{"compound": "strontium monosilicide", "space_group": "Cmcm", "measured": "volume = 27.64 Å³/atom (diffraction)", "method": "r2SCAN", "volume per atom [Å³ per atom]": 28}
{"compound": "Ta-Nb-Ag compound TaNbAg2", "space_group": "P4/mmm", "system": "lattice fixed to that of TaNbRu2", "method": "PBEsol", "mean nearest-neighbor separation [Å]": 2.729, "mean Ag-site bond distance (CN = 13) [Å]": 2.873}
{"compound": "rock-salt zirconium carbide", "space_group": "Fm-3m", "measured": "a = 4.693 Å (fcc), density = 6.63 g/cm³ (298 K)", "method": "PBEsol", "length of lattice vector a [Å]": 4.669, "density ρ [g/cc]": 6.737, "mean nearest-neighbor separation [Å]": 2.334, "minimum first-shell coordination distance d_min of C [Å]": 2.334, "longest C–X distance (X = first-shell neighbor) [Å]": 2.334}
{"compound": "Ca4SO3", "space_group": "Pm-3m", "method": "revPBE+D3(BJ)", "orientationally averaged effective hole mass (harmonic average) [m_0]": 0.752, "arithmetic mean of the Voigt and Reuss shear moduli [GPa]": 63.46, "Hill-averaged Young's modulus [GPa]": 153.1, "ν_VRH": 0.206, "vL (polycrystal) [km/s]": 7.449, "polycrystalline transverse sound velocity [km/s]": 4.533}